compound  space group  system  method  remark  result  lab value
tetragonal ordered PbS₀.₅Se₀.₅  P4/mmm  -  LDA  doubtful: it includes the strain energy of another functional's geometry  ΔH_f -0.5 eV/atom  -
tetragonal CrLaAsS  P4/nmm  -  PBEsol  -  unit-cell edge length a 4.529 Å; c-axis length 8.505 Å; density 5.671 g/cc; mean nearest-neighbour (NN) spacing 2.619 Å  -
orthorhombic PdCo₃  Imm2  spins alternating (100) planes  PBE  -  V/N 12 A^3/atom  -
ZrWO5  I4mm  -  PBE  doubtful  harmonic mean of the directional hole effective masses 1.602 m0  -
ilmenite-type TiMnO₃  -  -3% biaxial strain in the (0001) plane  r2SCAN  -  harmonic mean of the directional hole effective masses 2.331 m0; highest spin moment of any atom 4.394 Bohr magnetons; energy relative to the unstrained structure 23.71 meV/atom; mean in-plane stress (negative in compression) -11.67 GPa  unstrained TiMnO3 (R-3): ordered moment 4.529 μB (for Mn, 5 K, neutron powder diffraction)
SnSiO4  C2221  -  r2SCAN  -  bulk modulus B_0 11 GPa  -
rhombohedral BaTiO3  R3m  -1.6% biaxial strain in the (10-10) plane  PBE  -  energy relative to the unstrained structure 3.838 meV/atom; mean in-plane stress (negative in compression) -2.728 GPa  -
rock-salt PbSe  -  -  WC  -  bulk modulus B_0 55 GPa  bulk modulus 47.7 GPa (cubic, from single-crystal elastic constants)
monoclinic ordered Sb₂S₁.₅Se₁.₅  P2₁/m  -0.5% biaxial strain in the (001) plane  r²SCAN+D3(BJ)  -  unit-cell edge length a 11.30 Å; b 3.891 Å; c-axis length 11.80 Å; density 5.250 g/cc; mean nearest-neighbour (NN) spacing 2.565 Å; minimum distance from Sb to its nearest neighbors 2.465 Å  -
In3PAsSb  Imm2  -  LDA  without LO-TO splitting  highest-frequency Γ mode without LO–TO splitting 292 cm-1  -
tetragonal TiNbBa₂O₆  P4/mmm  +6.75% shear strain between [100] and [001]  PBE  -  D(E) averaged from about 0.2 eV below to about 0.2 eV above E_F 0.223 states/eV per atom  -
CrSi2-type TaGe₂  -  -1.5% uniaxial strain along [0001]  PET-OMat-S (machine-learned potential)  -  V/N 16 A^3/atom  unstrained TaGe2 (P6222): volume 15.79 Å³/atom (diffraction)
trigonal TiZrS₂Se₂  P3m1  -1% biaxial strain in the (0001) plane  optB88-vdW  -  V/N 22 A^3/atom  -
TaNbP2  Imm2  -  PBE  -  V/N 16 A^3/atom  -
YCd3  Fm-3m  at 1 GPa  optB88-vdW  -  lowest Γ-point phonon frequency excluding acoustic modes (imaginary reported as negative) 99.79 cm-1  -
Cd3SeTe2  P-3m1  -  PBE  doubtful  D(E) averaged from about 0.2 eV below to about 0.2 eV above E_F 0.354 states/eV per atom  -
tetragonal MoTiHf₂N₄  P4mm  at 9 GPa  PBEsol  -  D(E) averaged from about 0.2 eV below to about 0.2 eV above E_F 0.466 states/eV per atom  -
trigonal Ga₂NP  P3m1  +1.2% uniaxial strain along [0001]  PET-MAD-S 1.6 (machine-learned potential)  without LO-TO splitting  highest-frequency Γ mode without LO–TO splitting 564 cm-1  -
cubic RuO₄  -  -  r²SCAN+rVV10  -  theoretical minimum direct energy gap 2.580 eV  -
trigonal PbSi₂  P3m1  -  r2SCAN  -  D(E) averaged from about 0.2 eV below to about 0.2 eV above E_F 0.069 states/eV per atom  -
Zn2SSe  P3m1  -2.25% uniaxial strain along [0001]  Stillinger-Weber (force field)  -  energy relative to the unstrained structure 3.798 meV/atom; longitudinal stress in uniaxial tension (+) or compression (−) -2.501 GPa  -
Sb₂Se₃  -  ultrathin sheet  PET-MAD-S 1.6 (machine-learned potential)  -  lowest Γ-point phonon frequency excluding acoustic modes (imaginary reported as negative) 48.01 cm-1  -
rock-salt TaC  Fm3̄m  -  LDA (VWN)  -  D(E) averaged from about 0.2 eV below to about 0.2 eV above E_F 0.316 states/eV per atom; average band velocity magnitude at E_F 9.509 10⁵ m/s  -
orthorhombic WTe₂  Pmn2₁  +0.75% shear strain between [010] and [100]  vdW-DF-cx  -  D(E) averaged from about 0.4 eV below to about 0.4 eV above E_F 0.297 states/eV per atom  -